| formula | space group | system | observed | method | remark | result |
|---|---|---|---|---|---|---|
| Li<sub>6</sub>Si<sub>2</sub>O<sub>7</sub> | P-42<sub>1</sub>m | - | - | the Bethe-Salpeter equation (on r2SCAN's bands) | - | E<sub>b</sub>^BSE (lowest singlet exciton) 1.370 eV; E(S<sub>1</sub>) − E(T<sub>1</sub>) 195.6 meV; oscillator strength f of the lowest-energy bright exciton, maximized over light polarization 0.196 per nm³; total oscillator strength per unit volume of the lowest-energy bright exciton 0.13 per nm³; offset above S<sub>1</sub> of the lowest singlet exciton that is not optically dark 94 meV; energy offset ΔE of the lowest optically bright exciton from the lowest singlet state 249 meV |
| zinc-blende AlAs | F-43m | - | - | DD-r2SCANH with spin-orbit coupling | - | DD-r2SCANH minimum direct gap minus fundamental gap 0.86 eV |
| Ca2Mg(BO3)2 | C2/m | - | - | Boltzmann equation in the hybrid HSE06 | - | coherence (tunnelling) conductivity normalised to total κ<sub>L</sub> at room temperature (HSE06 + BTE) 22.00 %; max/min LTC anisotropy at room temperature (DFT-HSE06 + BTE) 1.25; smallest principal value of the lattice thermal conductivity tensor at room temperature (HSE06) 2.61 W/(m K); mean ratio of phonon linewidth to phonon frequency at room temperature from the Boltzmann equation with HSE06 force constants 4.90 %; average κ<sub>L</sub> at room temperature (HSE06, BTE) 2.91 W/(m K) |
| Mn3Ni9Ga4 | P4/mmm | - | - | DFT (r2SCAN) | - | rigidity modulus 69 GPa; E-modulus 184 GPa |
| AgZnPS4 | Pna21 | - | - | DFT (r2SCAN) | - | magnetic moment per atom 0.00 μB per atom |
| CaGe<sub>3</sub>Se<sub>4</sub> | Pm | - | - | DFT (r2SCAN) | - | electronic contribution to the dielectric constant from r2SCAN 15.15 |
| Gd<sub>2</sub>ReO<sub>5</sub> | P4/n | temperature: 300 | - | Boltzmann equation in PET-OMat, on a structure that the potential relaxed and DFT didn't | without scattering by spins | κ<sub>lat</sub> along the b axis at room temperature from the phonon Boltzmann equation with a machine-learned potential 1.76 W/(m K); c-axis κ<sub>lat</sub> at room temperature from Boltzmann transport with a machine-learned force field 2.36 W/(m K) |
| Ba<sub>7</sub>In<sub>3</sub>O<sub>2</sub> | Cmmm | - | - | rev-vdW-DF2 | - | ρ 5.65 g/cm³; energy relative to the most stable decomposition products 7 meV atom⁻¹; Fermi-level density of states 0.66 per eV per atom |
| La<sub>5</sub>ZnPb<sub>3</sub> | P6<sub>3</sub>/mcm | - | - | DFT (r2SCAN) | - | largest atomic magnetic moment 0.40 μB; μ<sub>0M</sub> 0.10 T; magnitude of the spin polarisation P at the Fermi energy 66 %; energy of the lowest non-ferromagnetic order relative to the ferromagnetic state 23 meV per magnetic atom |
| Cu<sub>2</sub>GeTeS<sub>2</sub> | Imm2 | - | - | r2SCAN+rVV10 | - | rigidity modulus 33 GPa; E-modulus 86 GPa |
| Ni<sub>3</sub>V<sub>2</sub>O<sub>8</sub> | Cmce | - | band gap 2.35 eV (Kagome staircase, commensurate antiferromagnetic state, single crystal, 1.6 K, optical absorption) | r2SCAN+DMFT at 600 K with no U on the anions | - | threshold energy hν for an absorption coefficient of 5 per μm (insulator, DMFT) 2.9 eV; α<sub>sol</sub> (200 nm insulator film, DMFT) 10 %; optical absorption coefficient α at λ = 5000 nm (DMFT) 0.0 per μm; DMFT-calculated reflectivity R at λ = 5000 nm 15 %; energy gap of the paramagnetic phase in the DMFT optical-response calculation 2.6 eV |
| AuSbSe | Pca2<sub>1</sub> | - | - | r2SCAN+rVV10 | - | B<sub>0</sub> 38 GPa |
| InSb<sub>2</sub>S<sub>3</sub> | P-3m1 | - | - | r2SCAN+rVV10 | - | enthalpy of formation -0.39 eV atom⁻¹ |
| Sr<sub>2</sub>RuN<sub>2</sub> | I4/mmm | (001) slab | - | DFT (r2SCAN) | - | E<sub>vac</sub> − E<sub>F</sub> 1.55 eV |
| Li<sub>4</sub>CdIn<sub>3</sub> | Im-3m | - | - | r2SCAN+rVV10 | - | B<sub>0</sub> 38 GPa |
| La<sub>5</sub>As<sub>4</sub>S | Immm | - | - | DFT (r2SCAN) | - | product λ⟨ω²⟩ of EPC constant and mean square phonon frequency in r2SCAN, with any SOC correction 57 meV²; Allen-Dynes logarithmic average frequency ω<sub>ln</sub> (r2SCAN, any SOC correction included) 16.6 meV |
| PrAuSn | P6<sub>3</sub>mc | - | - | r2SCAN, with independent particles | - | film extinction coefficient at 193 nm 1.99; optical constant n of the film at a wavelength of 193 nm 1.19; layer thickness d (OD = 3, λ = 193 nm) 56 nm |
| CeScSb | I4/mmm | - | - | DFT (r2SCAN) | - | atomic volume 28.3 A^3/atom |
| Sc<sub>2</sub>AgAl | Fm-3m | - | - | DFT (r2SCAN) | - | majority-minus-minority spin polarisation of the current 0.00 %; ω<sub>p</sub>,min over all directions 3.48 eV; maximum directional plasma frequency ω<sub>p</sub>,max 3.48 eV; ρλ figure of merit 17.4 10⁻¹⁶ Ω m²; minimum ρλ over the transport axes 17.4 10⁻¹⁶ Ω m²; ρλ along the worst axis 17.4 10⁻¹⁶ Ω m² |
| Sc<sub>3</sub>IrZn<sub>2</sub> | P-3m1 | (02-21) slab | - | DFT (r2SCAN) | - | E<sub>vac</sub> − E<sub>F</sub> 3.19 eV |
| ordered V<sub>5</sub>Ge<sub>1.5</sub>Si<sub>1.5</sub> | Fmm2 | wavelength: 800, thickness: 10 | - | PBEsol, from the optical spectrum | - | Drude plasma frequency 1.96 eV |
| LuAM (Lu<sub>4</sub>Al<sub>2</sub>O<sub>9</sub>) | - | - | - | DFT (r2SCAN) | - | rigidity modulus 76 GPa; E-modulus 195 GPa |
| cubic RbZnF<sub>3</sub> | - | - | - | DFT (r2SCAN) | - | rigidity modulus 41 GPa; E-modulus 106 GPa |
| LaAg<sub>3</sub>S<sub>3</sub> | R-3 | - | - | perturbation theory (r2SCAN) | - | clamped-ion permittivity ε<sub>∞</sub> used for AMSET transport calculations 7.0 |
| orthorhombic LaInO<sub>3</sub> | Pnma | - | - | r2SCAN+rVV10 | - | calculated Kane energy at the minimum direct band gap 0.00 eV |
| Rh<sub>3</sub>In | P6<sub>3</sub>/mmc | - | - | linear response in r2SCAN | - | λ<sub>ep</sub> 0.27 |
| HfBi<sub>2</sub> | Pnnm | - | - | r2SCAN+rVV10, quasi-harmonic to first order | - | mean linear CTE (300–1000 K, r2SCAN) 11.4 10⁻⁶/K; r2SCAN thermal pressure coefficient at room temperature 2.64 MPa/K; Grüneisen γ (300 K, r²SCAN) 1.71; mean linear thermal expansion coefficient at room temperature from r2SCAN 11.3 10⁻⁶/K |
| Ho<sub>2</sub>O<sub>2</sub>(SO<sub>4</sub>) | C2/c | - | - | hybrid DFT (HSE06) | 4f levels left out | calculated E<sub>g</sub> (direct) 7.24 eV |
| inverse perovskite Ti<sub>3</sub>AlN | - | - | - | DFT (r2SCAN) | - | ρ 4.41 g/cm³; energy relative to the most stable decomposition products 54 meV atom⁻¹; E<sub>coh</sub> 5.52 eV atom⁻¹; Fermi-level density of states 0.78 per eV per atom |
| Ti3Ni4Zn | R-3m | (11-20) surface | - | DFT (r2SCAN) | - | surface energy 1.84 J/m² |
| AlB2-type MnB<sub>2</sub> | - | - | resistivity 71 μΩ cm (293 K) | phonons alone in PBEsol, with the spins held in order, at 300 K | - | phonon-limited electron mean free path at room temperature 9.4 nm; electron-phonon resistivity ρ<sub>e</sub>-ph at room temperature 27.09 μΩ cm |
| In<sub>5</sub>Bi<sub>3</sub> | I4/mcm | - | - | r2SCAN+rVV10, for the best-conducting or the mean polarisation | - | lowest plasmon resonance energy (max-conductivity or avg. polarization) 12.81 eV |